Simulation summary

Formula & Space group & System & experimental value & Functional & Remark & Result \\
\hline
Al$_{5}$CoPt$_{4}$ & P4/mmm & applied [001]–[100] shear of +1.5% & - & r²SCAN & - & magnetic moment per atom 0.09 μB/atom \\
PbNiLuLi & F$\bar{4}$3m & +1.5% (001) biaxial strain & - & GGA-PBEsol & doubtful: the gap is so narrow that the bands may be inverted & harmonic average of the effective mass of holes over crystal directions 0.232 m_0 \\
Al$_{3}$Ga$_{2}$PdHg$_{3}$ & P$\bar{6}$2m & - & - & r²SCAN & doubtful & DOS within ~0.2 eV of E$_{F}$ 0.368 states/eV per atom \\
InSeS & P21/c & - & - & TASK & - & calculated smallest direct gap 2.593 eV \\
TiSc$_{2}$CaP$_{4}$ & P2/m & - & - & SCAN+rVV10 & - & calculated band gap 0.00 eV \\
BiHgSrNa & F$\bar{4}$3m & (001) biaxial strain, ε$_{∥}$ = -4.5%, ε$_{⊥}$ = 0 & - & HSE03 & - & calculated band gap 0.44 eV \\
Pb$_{3}$O$_{4}$ (red lead) & Pbam & -1% (001) biaxial strain & - & MACE-MPA-0+D3(BJ) (machine-learned potential) & - & ΔE vs. the undeformed cell 0.965 meV/atom; average in-plane stress (tensile positive) -0.927 GPa \\
PtNi$_{3}$Ta$_{8}$ & I4/m & - & - & HSE06 & - & DOS within ~0.4 eV of E$_{F}$ 0.634 states/eV per atom \\
Ni$_{6}$Pt$_{2}$Fe$_{6}$CoCr & Cm & - & - & PET-OMat-S (machine-learned potential) & without LO-TO splitting & maximum zone-center phonon frequency (no LO-TO splitting) 269 1/cm \\
Al$_{5}$InPSb$_{5}$ & P3m1 & - & - & GGA-PBEsol & - & bulk modulus K 54 GPa \\
cadmium silicon phosphide chalcopyrite & - & +0.75% (001) biaxial strain & - & r²SCAN & - & electron band mass 0.35 m_0 \\
ordered In$_{0.5}$Ga$_{0.5}$Te$_{0.75}$S$_{0.25}$ & Cmcm & - & - & HSE06 & doubtful: it includes the strain energy of another functional's geometry & energy per atom referenced to the Fmm2 atomic arrangement 3.388 meV/atom \\
Ba2CoNiSb2 & P-6m2 & - & - & GGA-PBEsol & without LO-TO splitting & maximum zone-center phonon frequency (no LO-TO splitting) 225 1/cm \\
TcCs$_{2}$F$_{6}$ & P$\bar{3}$m1 & applied [1$\bar{1}$00]–[0001] shear of +1.5% & - & GGA-PBEsol & - & ΔE vs. the undeformed cell 0.132 meV/atom; shear stress τ 0.146 GPa \\
BiSnPbBaO$_{6}$ & F$\bar{4}$3m & - & - & r²SCAN & - & DOS within ~0.2 eV of E$_{F}$ 0.110 states/eV per atom \\
NbCo3 & R-3m & - & - & PBEsol+DMFT & - & max. long-lived d moment (PM state) 0.265 μB; largest instantaneous d-shell moment m$_{inst}$ 1.735 μB; quasiparticle mass enhancement factor m*/m$_{b}$ 1.534 \\
CuAu$_{3}$ & Pmmn & - & - & r²SCAN & - & bulk modulus K 152 GPa \\
Ge$_{2}$BiSbSe$_{6}$ & Cm & - & - & rev-vdW-DF2 & doubtful: it includes the strain energy of another functional's geometry & formation energy -0.24 eV per atom \\
Al$_{5}$InP$_{2}$As$_{4}$ & P3m1 & - & - & HSE06 & - & electron band mass 0.34 m_0 \\
Ni$_{4}$PdPt$_{3}$ & Pmm2 & - & - & MACE-MPA-0 (machine-learned potential) & - & atomic volume 13.5 A^3/atom \\
ordered HfPtS$_{3}$Te$_{0.5}$Se$_{0.5}$ & P1 & - & - & r2SCAN50 & - & calculated band gap 2.81 eV \\
Pb$_{2}$Li$_{2}$Se$_{3}$ & C2/m & - & - & optB88-vdW & - & formation energy -0.91 eV per atom \\
ScHf4Tl5 & P4/mmm & - & - & TM & doubtful: it includes the strain energy of another functional's geometry & formation energy -0.04 eV per atom \\
Cu$_{4}$NiRh$_{5}$ & P3m1 & fixed Co$_{5}$NiCu$_{4}$ cell & - & r²SCAN & - & calculated band gap 0.00 eV \\
Pb2Hg2S3Se & R3m & - & - & PBEsol+D3 & doubtful: it includes the strain energy of another functional's geometry & formation energy -0.51 eV per atom \\
ScMgNaI$_{6}$ & P312 & - & - & MN15-L & - & harmonic average of the effective mass of holes over crystal directions 1.124 m_0 \\
SnW$_{5}$ & Cmmm & - & - & r²SCAN & - & calculated band gap 0.00 eV \\
CdAgSbS$_{4}$ & I$\bar{4}$ & - & - & RS-DDH & - & calculated smallest direct gap 2.363 eV \\
alpha-PbO & P4/nmm & +2% uniaxial strain along [110], other dimensions held & unstrained PbO (tetragonal alpha-PbO, P4/nmm): band gap 1.9 eV (optical measurement) & LDA & - & calculated band gap 1.29 eV \\
Bi$_{2}$LaLi$_{2}$Na & P$\bar{3}$m1 & - & - & M08-HX & - & calculated band gap 2.72 eV \\
LiAg$_{2}$SbTe$_{4}$ & I$\bar{4}$2m & - & - & GGA-PBEsol & - & arithmetic mean of the Voigt and Reuss shear moduli 8.20 GPa; modulus of elasticity (Hill average) 22.67 GPa; C$_{11}$ 37.62 GPa; C$_{12}$ 27.85 GPa; C$_{13}$ 29.76 GPa; C$_{33}$ 42.54 GPa \\
V$_{2}$CrTe$_{4}$ & C2/m & - & - & AM05 & - & magnetic moment per atom 0.49 μB/atom \\